hybrid DFT (HSE06) predicts that MgFe2O4 [Imma] (on the r2SCAN+U structure) has a calculated band gap of 2.72 eV.

BLYP predicts that Dy₄GaSbS₉ [Aea2, No. 41] has a lattice constant a of 13.777 Å, a lattice constant b of 14.272 Å and a lattice constant c of 14.605 Å. In the lab, it shows a = 13.476, b = 13.81, c = 14.011 Å (293 K, diffraction, on the paper's own axes).

DFT-PBE predicts that Ba3Dy2P4S16 [Pbcn] has a lattice constant a of 19.409 Å, a lattice constant b of 10.429 Å and a lattice constant c of 12.784 Å. In experiments on it, a = 19.112, b = 10.265, c = 12.602 Å (293 K, diffraction, on the paper's own axes).

HSE06+D3 gives CaCu5-type lanthanum pentanickel [P6/mmm, No. 191] an elastic constant C33 of 249 GPa, an elastic constant C44 of 62.4 GPa and an elastic constant C66 of 52.3 GPa. In the lab, it shows a C33 of 230 GPa (hexagonal) and a C44 of 59.9 GPa (hexagonal).

PBE+D3 predicts that V [Im-3m] has a volume of 12.8 Å³/atom. In the lab, it shows a volume of 13.94 Å³/atom (diffraction).

r²SCANh gives Ce₃Ga₃Ge₂O₁₀S₃ [P-62c, No. 190] (single point on the r2SCAN geometry) a calculated least direct gap of 2.40 eV.

PBE0 predicts that L12 Fe₃Pt [Pm-3m, No. 221] has a net moment of 2.44 μB/atom. In experiments on it, the saturation moment per atom is 2.24 μB (Cu3Au type, 0 K, ordered state).

BEEF-vdW predicts that Cs₂ZnGe₃Se₈ [P2₁2₁2₁, No. 19] has a lattice constant a of 7.780 Å, a lattice constant b of 13.559 Å and a lattice constant c of 18.197 Å. Experiment gives Cs2ZnGe3Se8 (P212121) a = 7.576, b = 12.619, c = 17.654 Å (293 K, diffraction, on the paper's own axes).

HISS predicts that Li2PbGeS4 [I-42m] (on the r2SCAN structure) has a calculated least direct gap of 3.42 eV.

r²SCANh gives rutile-type zinc(II) fluoride a bulk modulus of 120 GPa. When ZnF2 (P42/mnm) is measured, the bulk modulus is 105.2 GPa (adiabatic).

PBE0 gives B2 YMg [Pm-3m, No. 221] a bulk modulus of 45 GPa. Measurements on it find a bulk modulus of 42 GPa (Voigt average from measured stiffnesses).

r²SCANh gives Zn3As2 [P42/nmc] a calculated least direct gap of 0.70 eV. Experiment gives Zn3As2 (I41/acd) a band gap of 1.0 eV.